Simulation summary

compound  symmetry  system  experiment  theory  result
(101) tetragonal Cu2SrAs2 surface  I4/mmm, no. 139  film thickness 11.6 Å  bulk Cu2SrAs2 (I4/mmm): band gap = 0 eV (metallic, no gap)  r²SCAN  calculated band gap E_g 0.00 eV
SrTiO3  Pm  Pb substituting for Sr, 1 in 6  -  GGA-PBE  a-axis length 3.941 Å; b-axis length 3.930 Å; c-axis lattice parameter 4.016 Å; ⟨d_NN⟩ (dopant site, 12-fold coordination) 2.836 Å; volumetric strain based on volume per atom 0.982 %
tetragonal ordered NiGa0.5Al0.5  P4/mmm, no. 123  point defect Si_Ga, Si doping level: 25%  -  GGA-PBE  electronic DOS in a window of about ±0.4 eV centered on the Fermi energy 0.407 states/eV per atom
(10-10) hexagonal NiSe surface  P63/mmc, no. 194  film thickness 6.3 Å  -  GGA-PBEsol  electronic DOS in a window of about ±0.2 eV centered on the Fermi energy 0.676 states/eV per atom
TiSi  -  thin film exposing the (010) face, roughly 8 angstroms thick  -  GGA-PBEsol  E_vac − E_F 3.66 eV
(110) orthorhombic ordered Ge0.25Si0.75 surface  Cmcm, no. 63  hydrogen-terminated film, 6.3 Å thick  -  r²SCAN  conduction band minimum below the vacuum level 3.36 eV
(100) orthorhombic Fe2Ru surface  Fmmm, no. 69  film thickness 7.2 Å  -  GGA-PBE  electronic DOS in a window of about ±0.2 eV centered on the Fermi energy 1.364 states/eV per atom; degree of spin polarisation around E_F -11.26 %; maximum atom-resolved spin moment 2.837 μ_B
chalcopyrite GaCuSe2  -  -  volume = 21.76 Å³/atom (293 K, diffraction)  GGA-PBE  atomic volume 22.7 Å^3/atom
(11-20) rhombohedral PbCdSSe surface  R3m, no. 160  film thickness 6.1 Å  -  PET-OMAD-S (machine-learned potential)  surface energy 0.36 J m-2
monoclinic ordered Cd0.8Zn0.2Te  Cm, no. 8  point defect As_Te (site 5 of 5), site fraction 1/15  -  GGA-PBEsol  a-axis length 7.808 Å; b-axis length 4.511 Å; c-axis lattice parameter 18.60 Å; ⟨d_NN⟩ (dopant site, 4-fold coordination) 2.530 Å; volumetric strain based on volume per atom -1.619 %
(10-10) NiAs-type CrSb surface  P63/mmc, no. 194  film thickness 6.8 Å  -  GGA-PBEsol  average nearest-neighbor distance 2.675 Å; z_max − z_min of the slab's atomic positions 5.676 Å; closest atom–atom distance 2.675 Å
wurtzite GaAs  P63mc  (11-20) surface, 6.0 Å film  GaAs (zinc-blende, F-43m): surface energy = 0.86 J/m² ((110) face)  GGA-PBEsol  surface energy 0.64 J m-2
(11-20) trigonal TiSiC2 surface  P3m1, no. 156  film thickness 6.4 Å  -  GGA-PBE  conduction band minimum below the vacuum level 3.45 eV
cubic ordered Cs0.75Rb0.25Au  Im-3m, no. 229  -  -  r²SCAN  atomic volume 38.1 Å^3/atom
(10-10) wurtzite BP surface  P63mc, no. 186  film thickness 13.8 Å  -  HSE06@PBE  E_vac − E_VBM 5.31 eV
(110) tetragonal ordered Cs0.5Rb0.5Cl surface  P4/mmm, no. 123  film thickness 13.5 Å  -  GGA-PBEsol  E_vac − E_VBM 5.78 eV